Calculated properties

Sr₂CuFeO₃S (P4/nmm) by DFT (PBEsol) → a-axis lattice constant 3.844 Å, c lattice constant 15.54 Å, theoretical density 5.420 g/cm3, mean NN distance 2.182 Å [lab value: a = 3.902, c = 15.644 Å (300 K, synchrotron powder X-ray diffraction)]
Ta₃B₄ (Immm), +2.4% biaxial strain in the (001) plane by r2SCAN meta-GGA → a-axis lattice constant 3.212 Å, b-axis lattice constant 3.368 Å, c lattice constant 13.85 Å, theoretical density 12.99 g/cm3, mean NN distance 2.077 Å, shortest Ta–X distance (X in the first shell) 2.373 Å [lab value: Ta3B4 (Immm): a = 3.133 Å (on the paper's own axes); unstrained Ta3B4 (D7b, orthorhombic, Immm): density = 13.5 g/cm³]
gray arsenic, +1.5% uniaxial strain along [11-20] by r²SCAN+D3(BJ) → a-axis lattice constant 3.755 Å, theoretical density 5.740 g/cm3, mean NN distance 2.506 Å, shortest As–X distance (X in the first shell) 2.506 Å, longest center-to-vertex distance in the As coordination polyhedron 2.526 Å, average lateral strain -0.714 % [lab value: unstrained As (R-3m): a = 3.76, c = 10.555 Å (powder, 298 K); unstrained As (gray arsenic (α), R-3m): density = 5.73 g/cm³]
LiS₈ (Cm), at 4.5 GPa by r2SCAN meta-GGA → a-axis lattice constant 9.963 Å, b-axis lattice constant 7.231 Å, c lattice constant 6.007 Å, theoretical density 2.551 g/cm3, mean NN distance 1.943 Å, shortest S–X distance (X in the first shell) 1.875 Å
Pb₂ZnSnTe₄ (P4/mmm) by r2SCAN meta-GGA → a-axis lattice constant 4.507 Å, c lattice constant 12.54 Å, theoretical density 7.230 g/cm3, mean NN distance 3.020 Å, shortest Pb–X distance (X in the first shell) 3.054 Å, longest center-to-vertex distance in the Pb coordination polyhedron 3.216 Å
BaMgAg₂V₂O₈ (P3̄), +1.6% uniaxial strain along [0001] by HSE06 hybrid DFT → a-axis lattice constant 5.499 Å, c lattice constant 7.379 Å, theoretical density 5.219 g/cm3, mean NN distance 1.905 Å, shortest Ag–X distance (X in the first shell) 2.339 Å, longest center-to-vertex distance in the Ag coordination polyhedron 2.469 Å
AgCu₂S₂O₁₀ (C2/m), -3% uniaxial strain along [010] by r2SCAN meta-GGA → a-axis lattice constant 7.486 Å, b-axis lattice constant 6.344 Å, c lattice constant 8.141 Å, theoretical density 4.308 g/cm3, mean NN distance 1.568 Å, shortest S–X distance (X in the first shell) 1.454 Å
ZnIn₃AsTe₄ (P1) by r2SCAN meta-GGA → a-axis lattice constant 7.582 Å, b-axis lattice constant 7.590 Å, c lattice constant 11.60 Å, theoretical density 5.555 g/cm3, mean NN distance 2.645 Å